First-principles data

- NbMo3S8 in Pmm2, -2.4% biaxial strain in the (010) plane: GFN1-xTB (tight binding) (remark: doubtful: it relaxed to a cell whose proportions differ from the given one's by over 8%) N(E) within ~0.4 eV of EF 0.296 states/eV per atom, energy relative to the unstrained structure 10.91 meV atom⁻¹, mean biaxial stress (tension positive) -4.597 GPa
- orthorhombic MnFeNiO₄ in Imma, P = 7.5 GPa: DFT-PBEsol unit-cell edge length a 5.743 Å, b-axis length 5.760 Å, lattice parameter c 8.040 Å, ρ_calc 5.831 g/cc, avg. NN distance rNN 1.887 Å, shortest Fe–neighbor distance in the first coordination shell 1.856 Å
- WC-type niobium nitride in P6̄m2, ε_biax = -0.75% in the (112̄0) plane: DFT-PBE strain perpendicular to the (112̄0) plane 0.432 %
- rocksalt silver fluoride in Fm3̄m, ε_biax = -1% in the (110) plane: MACE-MPA-0 (machine-learned potential) atomic volume 16.0 Å^3/atom; vs experiment: unstrained AgF (Fm-3m): volume = 14.89 Å³/atom (diffraction)
- rhombohedral ordered Si₀.₅Sn₀.₅ in R3m: DFT-r2SCAN (remark: doubtful) N(E) within ~0.2 eV of EF 0.076 states/eV per atom
- monoclinic TiSiN₂O in Cc: DFT-r2SCAN (remark: doubtful) orientationally averaged effective hole mass (harmonic average) 2.545 m0
- tetragonal LaCoPdSi₂ in I4̄m2: PET-OMat-S (machine-learned potential) elastic tensor component C44 79.86 GPa
- ilmenite sodium bismuthate in R3̄: LAK (remark: doubtful: it includes the strain energy of another functional's geometry) heat of formation -1.32 eV atom⁻¹
- AlH3 in R-3c: PW91 (remark: without LO-TO splitting) top zone-centre optical mode 2000 cm-1
- trigonal Y₂AuAlTe₅ in P3m1, ε_biax = +1.6% in the (101̄0) plane: rev-vdW-DF2 computed band gap 0.00 eV
- hexagonal Cu₃O₂Se in P6̄m2, P = 7.5 GPa: PET-MAD-S 1.6 (machine-learned potential) atomic volume 12.8 Å^3/atom
- hexagonal MnCoGe in P6₃/mmc, ε_biax = +2% in the (0001) plane: DFT-r2SCAN N(E) within ~0.2 eV of EF 0.383 states/eV per atom, near-EF spin polarization 1.51 %, maximum spin magnetic moment on a single atom 3.649 Bohr magnetons; vs experiment: MnCoGe (hexagonal Ni2In-type, P63/mmc): ordered moment = 2.4 μB (for Mn, NMR)
- TaS2, sheet: DFT-PBE unit-cell edge length a 3.379 Å, avg. NN distance rNN 2.482 Å, out-of-plane distance between the outermost atoms 3.069 Å, shortest Ta–neighbor distance in the first coordination shell 2.482 Å, longest Ta bond length in the first coordination shell 2.482 Å
- tetragonal zirconia: SevenNet-l3i5 (machine-learned potential) heat of formation -3.31 eV atom⁻¹; vs experiment: ZrO2 (phase not stated): formation enthalpy = -1097 kJ/mol (298 K)
- CsCl-type CsAu in Pm-3m, -1.2% uniaxial strain along [001]: PBE+D4 (remark: without LO-TO splitting) top zone-centre optical mode 58 cm-1
- monoclinic NiVSbO₆ in Cc, constrained to the NiVBiO₆ lattice: DFT-PBEsol avg. NN distance rNN 1.812 Å, average nearest-neighbor distance at the 4-coordinate Sb site 1.915 Å
- tetragonal Ba₂BiTaO₆ in P4/mmm, P = 16 GPa: SCAN N(E) within ~0.2 eV of EF 0.112 states/eV per atom
- hexagonal ordered Ta₀.₅Nb₀.₅N in P6̄: DFT-PBE lowest zone-center optical phonon frequency (negative if imaginary) 150.7 cm-1
- trigonal Al₃P₂As in P3m1: DFT-PBE orientationally averaged effective hole mass (harmonic average) 0.315 m0
- CsRbZrF6 in P3m1: optB88-vdW (remark: doubtful: it includes the strain energy of another functional's geometry) heat of formation -3.64 eV atom⁻¹
- lithiophilite (lithium manganese phosphate), -3% axial strain in the [001] direction: DFT-PBEsol (remark: not the ground state) longest O bond length in the first coordination shell 1.564 Å, mean strain normal to the load axis 0.733 %
- orthorhombic NbRu₂IrO₈ in Cmm2: DFT (LDA) heat of formation -1.80 eV atom⁻¹
- hexagonal Al₂SbI in P6̄m2: rev-vdW-DF2 atomic volume 33.2 Å^3/atom
- orthorhombic SrYCo₄C₄ in F222, ε_biax = -1% in the (001) plane: DFT-PBEsol atomic volume 11.1 Å^3/atom